Calculated properties

According to r2SCAN meta-GGA, trigonal ZrPd2O6 (P-31m) (-0.5% uniaxial strain along [1-100]) (remark: without LO-TO splitting) has a highest phonon wavenumber at q = 0 (without LO–TO splitting) of 729 cm^-1.
At the PET-MAD-S 1.6 (machine-learned potential) level, orthorhombic Ti5Pt3 (Cmmm) shows a bulk elastic modulus of 160 GPa.
At the DFT (PBEsol) level, triclinic AgCuIn2SeSTe2 (P1) shows a calculated bandgap energy of 0.00 eV.
According to DFT (PBEsol), tetragonal Y2LuAlO (P4/mmm) (at 5 GPa) has a calculated bandgap energy of 0.00 eV.
At the optPBE-vdW level, Sn3SSe5 (P3m1) shows a calculated Eg (direct) of 0.788 eV. In experiments on Sn3SSe5 (alloy, P-3m1), the optical gap is 1.41 eV (300 K, piezoreflectance).
At the r2SCAN meta-GGA level, VMoN (P4/nmm) shows a density of electronic states g(E) within roughly 0.2 eV on either side of the Fermi level of 0.577 states/eV per atom.
According to r2SCAN meta-GGA, monoclinic In2C3N6 (C2/m) (+3% uniaxial strain along [100]) has a lowest optical phonon frequency at Γ (imaginary shown as negative) of -38.12 cm^-1.
According to r2SCAN meta-GGA, Ba2SeTe (P4/mmm) has a volume per atom of 40.5 Å³/atom.